hexagonal CsHgSb (P6̄m2) by optB86b-vdW => volume 40 Å³ per atom
tetragonal KNa₂BP₂ (I4/mmm) by DFT-r2SCAN => volume 26 Å³ per atom
VP2 (C2/m) by DFT-r2SCAN => volume 14 Å³ per atom
tetragonal LaAuBi₂ (P4/nmm) by DFT-r2SCAN => volume 28 Å³ per atom
monoclinic Mo₃Al₂Si₄ (C2) by DFT-r2SCAN => volume 14 Å³ per atom
Ra2TiO4 (P21/c) by DFT-r2SCAN => volume 19 Å³ per atom
tetragonal KCdP (P4/nmm) by r2SCAN+rVV10 => volume 25 Å³ per atom
InCl (Fm-3m) by r2SCAN+rVV10 => volume 32 Å³ per atom [measured: InCl (P213): volume 29.56 Å³/atom (diffraction)]